formula, space group, case, measured, method, result
Be4AlAsSe4, I-4, "temperature: 300, grain: 20", -, Boltzmann equation in r2SCAN, "average lattice thermal conductivity at 300 K from the Boltzmann transport equation with r2SCAN 40.59 W/(m·K); smallest principal value of the lattice thermal conductivity tensor at 300 K from the Boltzmann transport equation with r²SCAN 39.85 W/(m·K); κph anisotropy ratio (max/min, 300 K, r2SCAN-BTE) 1.06; mean ratio of phonon line width to phonon frequency at 300 K (DFT-BTE, r2SCAN) 0.45 %; wave-like tunneling fraction of the lattice thermal conductivity at 300 K from the Boltzmann transport equation with r2SCAN 0.28 %; r²SCAN κl,avg at T = 300 K and grain size d = 20 nm 6.9 W/(m·K)"
La8Mg2P3S6, R-3m, -, -, r2SCAN+rVV10, photon-energy span of the optically clear window above the lowest-lying plasmon mode 0.00 eV; energy width of the hyperbolic regime 0.00 eV; C* value in CIELAB colour space 16; CIELAB lightness 43; a* (CIE 1976 L*a*b*) 7; b* value -14
AcCoC2, P41, temperature: 300, -, r2SCAN+rVV10, "phonon thermal conductivity κph in the direction where it is highest, from the Boltzmann equation with r2SCAN at 300 K 11.36 W/(m·K); directionally averaged lattice thermal conductivity κl at 300 K for a monoisotopic composition (Peierls–Boltzmann equation, r2SCAN) 10.72 W/(m·K); four-phonon contribution to the total scattering rate of heat-carrying phonons at 300 K (BTE, r2SCAN) 2.4 %; phonon MFP at 50% of cumulative κL at 300 K from the Boltzmann transport equation with r2SCAN 75.5 nm; lattice thermal conductivity along the a axis at 300 K from the Boltzmann transport equation with r2SCAN 11.36 W/(m·K); κL along b at 300 K (r2SCAN, phonon BTE) 11.36 W/(m·K)"
perovskite CdSnO3, -, "temperature: 300, bands: hse06, carriers: electrons, doping: 19", optical gap = 3.0 eV (at an unstated temperature), derived from HSE06 and from r2SCAN's bands fitted to HSE06's (with spin-orbit coupling), calculated SOC-corrected band gap 2.57 eV